With PET-MAD-S 1.6 (machine-learned potential), we obtain for As2La2Rh (space group P6_3/mmc) a G_VRH of 23.53 GPa, a VRH Young's modulus of 64.10 GPa, an elastic stiffness coefficient c11 of 106.0 GPa, an elastic stiffness coefficient c12 of 74.67 GPa, an elastic stiffness coefficient c13 of 63.34 GPa and an elastic stiffness coefficient c33 of 90.47 GPa. With PET-OMat-S (machine-learned potential), we obtain for AgAuPd2Pt7 (space group Cm) a G_VRH of 44.43 GPa, a VRH Young's modulus of 124.0 GPa, a Γ-point frequency of the computational cell's topmost phonon branch of 182.6 cm⁻¹, an enthalpy of mixing ΔH_mix from the C2/m end members Pd2Au8Ag and Pd2Pt8Ag of 21.07 meV/atom, a Hill-averaged Poisson ratio of 0.396 and a polycrystalline longitudinal sound velocity of 3.796 km/s. Calculations on Al4Cu2NbW2 (space group C2/m) with SevenNet-l3i5 (machine-learned potential) yield a G_VRH of 54.52 GPa, a VRH Young's modulus of 148.3 GPa, a Γ-point frequency of the computational cell's topmost phonon branch of 377.1 cm⁻¹, a Hill-averaged Poisson ratio of 0.360, a polycrystalline longitudinal sound velocity of 5.368 km/s and a transverse elastic wave velocity in the polycrystal of 2.512 km/s. Calculations on Al3As4S16Sc (space group I-4) with PET-OMat-S (machine-learned potential) (remark: doubtful: the cell is unstable against strain in DFT) yield a G_VRH of 9.08 GPa, a VRH Young's modulus of 23.00 GPa, an elastic stiffness coefficient c11 of 22.94 GPa, an elastic stiffness coefficient c12 of 8.96 GPa, an elastic stiffness coefficient c13 of 15.34 GPa and an elastic stiffness coefficient c33 of 26.88 GPa. With SevenNet-l3i5 (machine-learned potential), we obtain for La6GeTe3S2 (space group C2/m) a G_VRH of 23.08 GPa, a VRH Young's modulus of 60.46 GPa, a Hill-averaged Poisson ratio of 0.310, a polycrystalline longitudinal sound velocity of 3.713 km/s, a transverse elastic wave velocity in the polycrystal of 1.950 km/s and a Debye temperature from elastic constants of 207.0 K. Calculations on Ba2UCoO6 (space group Fm-3m) with PBEsol yield a G_VRH of 52.29 GPa, a VRH Young's modulus of 138.4 GPa, an elastic stiffness coefficient c11 of 196.1 GPa, an elastic stiffness coefficient c12 of 97.65 GPa, an elastic stiffness coefficient c44 of 54.46 GPa and a largest atomic spin magnetic moment of 2.406 μB. Calculations on Au4MgYZn2 (space group R-3m) with MACE-MPA-0 (machine-learned potential) yield a G_VRH of 17.40 GPa, a VRH Young's modulus of 48.30 GPa, an elastic stiffness coefficient c11 of 130.0 GPa, an elastic stiffness coefficient c12 of 74.33 GPa, an elastic stiffness coefficient c13 of 64.04 GPa and an elastic stiffness coefficient c33 of 63.13 GPa. With HSE06, we obtain for rock salt PbSe (space group Fm-3m) a G_VRH of 30.00 GPa, a VRH Young's modulus of 75.23 GPa, an elastic stiffness coefficient c11 of 126.4 GPa, an elastic stiffness coefficient c12 of 13.18 GPa, an elastic stiffness coefficient c44 of 19.04 GPa and a Hill-averaged Poisson ratio of 0.254. In experiments on PbSe (Fm-3m), the shear modulus is 25.4 GPa, the Young's modulus is 64.3 GPa (polycrystal, PECS sintered, resonant ultrasound spectroscopy), the C11 is 123.7 GPa (300 K), the C12 is 19 GPa (cubic), the C44 is 15.53 GPa (cubic, single crystal, 298 K) and the Poisson's ratio is 0.291 (isotropic average of measured elastic constants). Calculations on ordered WRu3Si1.5Ge0.5 (space group I4mm) with PET-OMat-S (machine-learned potential) yield a G_VRH of 115.0 GPa, a VRH Young's modulus of 300.4 GPa, a Γ-point frequency of the computational cell's topmost phonon branch of 379.2 cm⁻¹, an enthalpy of mixing ΔH_mix from the P4/mmm end members WRu3Si2 and WRu3Ge2 of 9.659 meV/atom, a Hill-averaged Poisson ratio of 0.306 and a polycrystalline longitudinal sound velocity of 5.975 km/s. Calculations on YScO3 (space group Pnma) with SevenNet-l3i5+D3(BJ) (machine-learned potential) yield a G_VRH of 76.30 GPa, a VRH Young's modulus of 198.3 GPa, a Hill-averaged Poisson ratio of 0.300, a polycrystalline longitudinal sound velocity of 7.378 km/s, a transverse elastic wave velocity in the polycrystal of 3.945 km/s and a Debye temperature from elastic constants of 568.0 K. Calculations on Cr3Fe (space group R-3m) with MEAM (force field) yield a G_VRH of 98.37 GPa, a VRH Young's modulus of 253.4 GPa, an elastic stiffness coefficient c11 of 343.7 GPa, an elastic stiffness coefficient c12 of 142.3 GPa, an elastic stiffness coefficient c13 of 115.1 GPa and an elastic stiffness coefficient c33 of 360.1 GPa. Calculations on Pd8NiPt3 (space group P1) with EAM (force field) yield a G_VRH of 57.12 GPa, a VRH Young's modulus of 157.0 GPa, a Γ-point frequency of the computational cell's topmost phonon branch of 218.2 cm⁻¹, a Hill-averaged Poisson ratio of 0.374, a polycrystalline longitudinal sound velocity of 4.459 km/s and a transverse elastic wave velocity in the polycrystal of 1.999 km/s. Calculations on Mg2Pt3Ta (space group P4/mmm) with MACE-MPA-0 (machine-learned potential) yield a G_VRH of 71.49 GPa, a VRH Young's modulus of 185.2 GPa, an elastic stiffness coefficient c11 of 247.6 GPa, an elastic stiffness coefficient c12 of 88.78 GPa, an elastic stiffness coefficient c13 of 118.0 GPa and an elastic stiffness coefficient c33 of 209.2 GPa. Calculations on ordered Sr0.7Ca0.3 (space group C2/m) with PET-OMAD-S (machine-learned potential) yield a G_VRH of 7.05 GPa, a VRH Young's modulus of 17.96 GPa and a Hill-averaged Poisson ratio of 0.274. Calculations on S3SiSr (space group Pm-3m) with SevenNet-l3i5 (machine-learned potential) yield a G_VRH of 36.61 GPa, a VRH Young's modulus of 92.27 GPa, an elastic stiffness coefficient c11 of 121.4 GPa, an elastic stiffness coefficient c12 of 35.47 GPa, an elastic stiffness coefficient c44 of 32.88 GPa and a Hill-averaged Poisson ratio of 0.260. With MACE-MPA-0 (machine-learned potential), we obtain for Al5CuMn4 (space group P4/mmm) a G_VRH of 63.71 GPa, a VRH Young's modulus of 165.0 GPa, an elastic stiffness coefficient c11 of 225.1 GPa, an elastic stiffness coefficient c12 of 72.82 GPa, an elastic stiffness coefficient c13 of 117.0 GPa and an elastic stiffness coefficient c33 of 149.2 GPa.